tetragonal TaRu
functional: SCAN
volume: 15 Å^3/atom
experiment: volume = 15.37 Å³/atom (diffraction)

La2RhIn4Ge2 in I4/mmm
functional: rev-vdW-DF2
average DOS within approximately ±0.2 eV of the Fermi level: 0.461 states/eV per atom

CdZrN2 in I41/amd
functional: DFT-PBEsol
Hill shear modulus: 84.29 GPa
Young's modulus (Voigt–Reuss–Hill average): 219.1 GPa
C12: 168.3 GPa
C13: 134.8 GPa
C33: 189.6 GPa

Zr3S3Se2Te in Cm, under biaxial strain of -4.5% in the (001) plane, other dimensions fixed
functional: GFN1-xTB (tight binding)
average DOS within approximately ±0.2 eV of the Fermi level: 0.871 states/eV per atom

CsHfI3 in P63/mmc
functional: DFT (LDA)
average DOS within approximately ±0.2 eV of the Fermi level: 0.579 states/eV per atom

rock-salt KBr in Fm-3m
functional: DD-RSH-CAM
theoretical band gap E_g: 7.6 eV
experiment: band gap = 7.5 eV (NaCl structure, approximate value)

NpFe2Si2 in I4/mmm, under biaxial strain of +4.5% in the (001) plane
functional: MACE-MPA-0 (machine-learned potential)
remark: without LO-TO splitting
ω_max(Γ): 335 1/cm

BaCo2Ge in P63/mmc
functional: hybrid DFT (HSE06)
net magnetic moment μ: 1.0 μB/atom

Pd5Ag2Sb in I4/mmm
functional: PET-OMat-S (machine-learned potential)
C44: 62.55 GPa
Hill-averaged Poisson ratio: 0.367
polycrystalline longitudinal sound velocity: 4.070 km/s
transverse acoustic velocity v_T in polycrystalline form: 1.865 km/s
elastic Debye temperature θ_D: 245.6 K

Sc3CoIn in P63/mmc
functional: DFT (r2SCAN)
volume: 21 Å^3/atom

Cs3RbK2BiAs in P3m1
functional: hybrid DFT (HSE06)
theoretical band gap E_g: 0.4 eV

KLaHf2O6 in Fm-3m
functional: DFT (r2SCAN)
formation energy: -3.6 eV per atom